Calculated properties

[DFT (PBE)] CdSbGaS4 (No. 5): atomic volume = 26.5 Å^3/atom
[PET-MAD-S 1.6 (machine-learned potential)] Ti4Ru2C3N3 (No. 6): atomic volume = 10.0 Å^3/atom
[DFT (LDA)] ordered Ge0.5Si0.5O2 (No. 14): atomic volume = 8.3 Å^3/atom
[Stillinger-Weber (force field)] ordered ZnS0.75Te0.25 (No. 156): atomic volume = 22.2 Å^3/atom
[DFT (PBEsol)] Lu3InAl4O12 (No. 146): atomic volume = 10.1 Å^3/atom
[PET-OMAD-S (machine-learned potential)] bcc potassium metal: atomic volume = 70.6 Å^3/atom [observed: volume 72.23 Å³/atom (78 K, diffraction)]
[DFT (PBE)] SnSi2C3 (No. 44): atomic volume = 12.2 Å^3/atom
[DFT (PBEsol)] Ge2N2O (No. 36): atomic volume = 13.8 Å^3/atom [observed: volume 13.68 Å³/atom (diffraction)]